Computed values

With HSE06 hybrid DFT, we obtain for K2NiF4-type Ca2SiO4 (at 4 gigapascals) a theoretical band gap of 6.13 eV.
With GGA-PBEsol, we obtain for CaCoFeGe2 (space group I-4m2) (on the lattice of CaIrFeGe2) (remark: doubtful) a magnetocrystalline anisotropy energy (positive for an easy axis) of -0.040 meV per atom.
Calculations on HfGeO4 (space group I-4m2, no. 119) (in the TiGeO4 lattice) with G0W0+BSE yield a binding energy E_b of the lowest-energy direct exciton of 0.829 eV, a lowest optically allowed excitonic transition energy of 6.052 eV and a BSE refractive index at 589 nm of 1.935.
With r2SCAN meta-GGA, we obtain for La4CSeS (space group Imma) an atomic volume of 29.3 Å^3/atom.
Calculations on C22H18B2 (space group P2_1/c, no. 14) with r2SCAN+D3(BJ) (remark: doubtful: the cell isn't fully relaxed) yield a hole conductivity effective mass (directional harmonic mean) of 3.083 mₑ.
Calculations on InAl4Sb2As3 (space group I-4m2) with SevenNet-0 (machine-learned potential) yield a ΔE_f of -0.31 eV atom⁻¹.
With GGA-PBEsol, we obtain for SrIr4P3 (space group P4/mmm) a density of states N(E) averaged over approximately E_F ± 0.2 eV of 0.345 states/eV per atom.
Calculations on Mg4CdHgSn2Se8 (space group Pm, no. 6) (in the Mg4CdHgZn2Se8 lattice) with HSE06 hybrid DFT (remark: doubtful: a control may not isolate what it is meant to, or may not be quite as described) yield a theoretical direct gap E_g,dir of 0.773 eV.
Calculations on Ga5Al3As8 (space group R3m, no. 160) (R3m atomic arrangement with 38% mixed pairs) with MS0 yield a theoretical band gap of 1.10 eV.
Calculations on Mo2CrRuN4 (space group P3m1, no. 156) (P3m1 atomic arrangement with 4% mixed pairs) with GGA-PBEsol yield a density of states N(E) averaged over approximately E_F ± 0.4 eV of 0.602 states/eV per atom and a total energy with respect to the P-3m1 configuration with 18% unlike-atom pairs of 15.75 meV per atom.
With r2SCANh, we obtain for LaPS (space group Pnma, no. 62) a theoretical direct gap E_g,dir of 1.402 eV.
Calculations on SrMnZnP (space group P4/nmm) with GGA-PBEsol yield a density of states N(E) averaged over approximately E_F ± 0.2 eV of 0.547 states/eV per atom, a spin polarisation of the electronic states near the Fermi level of -11.90 %, an arithmetic mean of the Voigt and Reuss shear moduli of 21.13 GPa, a VRH-averaged elastic modulus E of 57.00 GPa, an elastic tensor component C11 of 105.1 GPa and an elastic tensor component C12 of 63.46 GPa.
With vdW-DF2, we obtain for MgPb3Sn2Te6 (space group P3m1, no. 156) an atomic volume of 36.7 Å^3/atom.
Calculations on MgCd3Zn2S6 (space group P3m1) (-1% biaxial strain in the (11-20) plane) with GGA-PBEsol yield a theoretical band gap of 1.38 eV.
With GGA-PBEsol, we obtain for Pd3S (space group Cmcm, no. 63) (+2% (010) biaxial strain) an atomic volume of 15.5 Å^3/atom.
Calculations on Pd4AuIn (space group C2/m) (+1.6% biaxial strain in the (001) plane, other dimensions held) with r2SCAN meta-GGA yield an average nearest-neighbour interatomic distance of 2.854 Å, a shortest In–neighbor distance in the first coordination shell of 2.854 Å and a maximum first-shell In–neighbour separation r_max of 2.891 Å.
Calculations on VCo3Pd2 (space group C2/m) with GGA-PBEsol (remark: doubtful) yield a mean Pd-site bond distance (CN = 12) of 2.585 Å.
With r2SCAN meta-GGA, we obtain for RuNi5Cu2 (space group P-6m2) (at 2.5 GPa) an a of 2.516 Å, a unit-cell parameter c of 16.43 Å, a crystallographic density D_x of 9.614 g/cm^3, an average nearest-neighbour interatomic distance of 2.467 Å, a shortest Ni–neighbor distance in the first coordination shell of 2.433 Å and a maximum first-shell Ni–neighbour separation r_max of 2.516 Å.
With r2SCAN meta-GGA, we obtain for Ti5Ge (space group Cmmm, no. 65) an atomic volume of 16.5 Å^3/atom.
Calculations on MoP (space group P6_3/mmc, no. 194) with HSE12s+SOC yield an atomic volume of 14.0 Å^3/atom. Measurements on MoP (P-6m2) find a volume of 14.35 Å³/atom (diffraction).
With rev-vdW-DF2, we obtain for Ti2Se3Te (space group P-6m2, no. 187) (+2.4% strain applied along the [0001] axis) a density of states N(E) averaged over approximately E_F ± 0.4 eV of 0.673 states/eV per atom, an elastic strain energy of 1.079 meV per atom and a uniaxial stress (tension positive) of 0.758 GPa.
Calculations on TiMo3S6Te2 (space group P3m1) (+0.8% biaxial strain in the (0001) plane) with r2SCAN+D3(BJ) yield a density of states N(E) averaged over approximately E_F ± 0.4 eV of 0.222 states/eV per atom, an elastic strain energy of 1.640 meV per atom and an average of the two in-plane principal stresses (tension taken as positive) of 1.751 GPa.
With GGA-PBEsol, we obtain for β-cristobalite SiO2 (space group I-42d, no. 122) a theoretical band gap of 5.80 eV. Experiment gives SiO2 (amorphous, fused silica) a band gap of 9.0 eV (298 K).
Calculations on Na3TaF8 (space group C2/c, no. 15) (+1% (100) biaxial strain) with r2SCAN meta-GGA yield an a of 11.46 Å, a unit cell dimension b of 5.368 Å, a unit-cell parameter c of 11.17 Å, a crystallographic density D_x of 4.544 g/cm^3, an average nearest-neighbour interatomic distance of 2.075 Å and a shortest F–neighbor distance in the first coordination shell of 1.996 Å. Experimentally, Na3TaF8 (C2/c) has a = 11.52, b = 5.38, c = 11.21 Å (X-ray diffraction, on the paper's own axes).